Simulation summary

formula; space group; system; method; remark; result; measured
ZrRuSi; P21/m, #11; -; r2SCAN; -; volume per atom 16 Å³/atom; ZrRuSi (P-62m): volume 15.78 Å³/atom (diffraction)
FePt2Cd; P4/mmm, #123; -; LDA; -; orbital magnetic moment of the most magnetic element 0.090 μ_B; -
C5H13Cl3N2Mn; P21, #4; -; SevenNet-0+D3(BJ) (machine-learned potential); -; volume per atom 11 Å³/atom; -
TiGeO4; P-4m2, #115; -; r2SCAN; -; theoretical Eg (direct) 2.757 eV; -
PuSi3; P4/mmm, #123; -; r2SCAN; -; volume per atom 16 Å³/atom; -
Ti3HfO; Pm-3m, #221; -; SevenNet-0 (machine-learned potential); -; volume per atom 15 Å³/atom; -
HfCo2Ga; Fm-3m, #225; -; LDA; -; total magnetic moment per atom 0.0 μB per atom; saturation moment per atom 0.15 μB
Ti5Pb; Cmmm, #65; +1% (001) biaxial strain; r2SCAN; -; "density of electronic states g(E) within roughly 0.2 eV on either side of the Fermi level 1.095 states/eV per atom; energy difference ΔE with respect to the unstrained lattice 0.844 meV/atom; average in-plane stress (tensile positive) 1.152 GPa"; -
La2MnZnAs2Se2; P-4m2, #115; -; PBEsol; not the ground state; volume per atom 21 Å³/atom; -
CuAg3Zn2Si2S8; P1, #1; uniaxially strained by +2% along [010]; r2SCAN; -; "hole conductivity effective mass (directional harmonic mean) 0.942 mₑ; energy difference ΔE with respect to the unstrained lattice 1.628 meV/atom; uniaxial stress (+ tensile, − compressive) 1.334 GPa"; -
KNaZn3O4; Cm, #8; under biaxial strain of +2.25% in the (001) plane, other dimensions fixed; MACE-MPA-0 (machine-learned potential); -; "energy difference ΔE with respect to the unstrained lattice 7.059 meV/atom; average in-plane stress (tensile positive) 3.392 GPa"; -
MnC18N5H16O4; P-1, #2; uniaxially strained by +3% along [001]; rVV10; -; total magnetic moment per atom 0.1 μB per atom; -
W2Co3Ni3; R32, #155; +1.5% (0001) biaxial strain; r2SCAN; -; "lattice parameter a 6.801 Å; c lattice constant 7.083 Å; theoretical density 12.65 g/cm³; average distance from each atom to its closest neighbor 2.368 Å; min. Co–1NN distance 2.315 Å; longest center-to-vertex distance in the Co coordination polyhedron 2.556 Å"; -
magnesium germanium diphosphide; I-42d, #122; +1% (001) biaxial strain; HSE06; -; "lattice parameter a 5.811 Å; c lattice constant 10.47 Å; theoretical density 2.986 g/cm³; average distance from each atom to its closest neighbor 2.385 Å; min. Ge–1NN distance 2.331 Å; longest center-to-vertex distance in the Ge coordination polyhedron 2.331 Å"; unstrained MgGeP2 (sphalerite, F-43m): density 2.92 g/cm³ (298 K, X-ray)
MoOBr4; I4, #79; -; r2SCAN; doubtful: it includes the strain energy of another functional's geometry; formation energy from the elements -1.1 eV per atom; -
PbFBr; Cmcm; started as P21/m; WC; -; theoretical energy gap 2.8 eV; -